First-principles data

Formula  Symmetry  Case  Method  Remark  Magnetic moment per atom [Bohr magnetons per atom]  experiment
PtNi  R3̄m  FM ordering  LDA (VWN)  -  0.5  Ni0.5Pt0.5 (alloy, Fm-3m): saturation moment per atom 0.22 μB (average moment per atom)
Ca2OsBiO6  R-3  -  TASK  -  0.3  -
Ca₂MnMoO₆  I4/m  -  MS0  doubtful  0.1  -
ErTiSi  P4/nmm  +1.6% biaxial strain parallel to (110)  PBEsol  doubtful: the cells may be in different spin or electronic states, so their differences needn't come from the stated change  0.9  -
Ir₃Fe₃Ni  Cmcm  -  TM  -  0.0  -
MnGaSn  I4/mmm  FM ordering  WC  -  0.7  -
VHf2SeS5  Cm  -  r²SCAN+rVV10  -  0.1  -
Ba₂OsP₂  I4/mmm  at 4 GPa  PBEsol  -  0.0  -
Co2AgAl4  R-3m  spins alternating (11-20) planes  r2SCAN  -  0.0  -
Mn₂STe  I4̄2d  -  r2SCAN  not the ground state  2.5  -
CrMn₂AuN  P4/mmm  -  LDA  doubtful  0.7  -
UZr₂O₆  C2/m  -  PBEsol  -  0.2  -
Ti₂MnSe₃S₃  Cm  -  r²SCAN-L  -  0.3  -
Mn2PtPdNi2  P4/mmm  -  SCAN  -  1.7  -
Pt3Ni4Cu  I4/mmm  at 10 GPa  rMS-RPBEl  -  0.5  -
RuCo₅Cu₂  Immm  [001], [100] shear strain component = +4.5%  LDA  -  1.0  -